Calculated properties

* monoclinic Pt$_{2}$PdTiSi$_{4}$ (Pm, #6), constrained to the Pt$_{2}$PdNiSi$_{4}$ lattice: PBE average nearest-neighbor distance ⟨d$_{NN}$⟩ 2.435 angstrom, average distance from the Ti site to its 10 nearest neighbors 2.641 angstrom
* hexagonal CsMgCl$_{3}$ (P6$_{3}$/mmc, #194), (0001)-plane biaxial strain: +0.5%: PBE calculated smallest direct gap 5.084 eV [observed: unstrained CsMgCl3 (P63/mmc): band gap 8.5 eV]
* tetragonal TaRu: PET-OMat-S (machine-learned potential) bulk modulus B 246 GPa
* tetragonal TaMnC (I-4m2, #119): PBEsol (remark: not the ground state) net magnetic moment μ 0.65 μ_B/atom
* BiMn2SbO6 (R3), spins alternating (0001) planes: PBE largest local magnetic moment (spin contribution) 4.168 Bohr magnetons, energy relative to the FM-initialized state 102.4 meV per Mn atom
* monoclinic Al$_{2}$GeSiO$_{7}$ (Cm, #8): LDA volume 10.2 A^3/atom
* orthorhombic Ba$_{2}$SrTi$_{3}$O$_{9}$ (Pmm2, #25): PBE volume 13.1 A^3/atom
* CdHg3Zn2S6 (P3m1): PBEsol (remark: doubtful: it includes the strain energy of another functional's geometry) enthalpy of formation -0.43 eV per atom
* trigonal PtBi$_{2}$ (P-3m1, #164): PET-MAD-S 1.6 (machine-learned potential) relative energy E$_{rel}$ (reference: P31m structure) 3.130 meV atom⁻¹
* Cu2Mn2AsPb (P4mm): PBEsol enthalpy of formation 0.23 eV per atom
* MoTe2, sheet, +1.6% uniaxial strain in its plane, at right angles to a shortest lattice vector, other dimensions held: HSE06@PBE CBM depth below vacuum 3.33 eV
* spinel Mg$_{2}$GeO$_{4}$, (110)-plane biaxial strain: +1%: LDA electron band mass 0.31 m_e
* rhombohedral GeSb$_{2}$S$_{4}$ (R-3m, #166): PET-MAD-S 1.6 (machine-learned potential) (remark: doubtful: it includes the strain energy of another functional's geometry) enthalpy of formation -0.06 eV per atom
* orthorhombic CaCdPI (Pmm2, #25), under an applied pressure of 1 GPa: PBE lattice parameter a 4.496 angstrom, unit cell dimension b 4.719 angstrom, c-axis length 6.776 angstrom, theoretical density 3.585 g cm⁻³, average nearest-neighbor distance ⟨d$_{NN}$⟩ 2.694 angstrom, average distance from the P site to its 4 nearest neighbors 2.610 angstrom
* trigonal ordered GaSe$_{0.75}$S$_{0.25}$ (P3m1, #156), +3.6% [11-20]/[0001] shear strain: HSE06@PBE calculated bandgap energy 1.63 eV
* V$_{2}$S$_{2}$SeTe, ultrathin sheet: PBE enthalpy of formation -0.69 eV per atom
* cubic HfO2 (Fm-3m): HSE03 calculated smallest direct gap 5.241 eV [observed: HfO2 (monoclinic, P21/c): smallest direct gap 5.61 eV (powder, 300 K, diffuse reflectance)]
* monoclinic Bi$_{2}$AsPO$_{8}$ (C2, #5): PBE volume 14.9 A^3/atom
* monoclinic ZrPtP$_{2}$Cl$_{2}$ (P2/m, #10): PBE volume 21.1 A^3/atom
* niningerite (MgS), +5.4% [001]/[110] shear strain: r2SCAN ε(0) 14.6 [observed: unstrained MgS (rock salt, Fm-3m): static permittivity 11]
* monoclinic ordered Sc$_{0.5}$Al$_{0.5}$N (Cm, #8), uniaxial strain ∥ [001]: +3%: r2SCAN electron band mass 1.43 m_e
* trigonal InBNAs (P3m1, #156), under an applied pressure of 2 GPa: PBEsol DOS near E$_{F}$ (about ±0.2 eV) 0.385 states/eV per atom
* ZnSnN2 (R3m): LDA (remark: doubtful: it includes the strain energy of another functional's geometry) enthalpy of formation -0.12 eV per atom
* beta-FeSO$_{4}$, uniaxial strain ∥ [001]: +1%: PBEsol volume 11.7 A^3/atom [observed: unstrained FeSO4 (Pnma): volume 11.81 Å³/atom (293 K, diffraction)]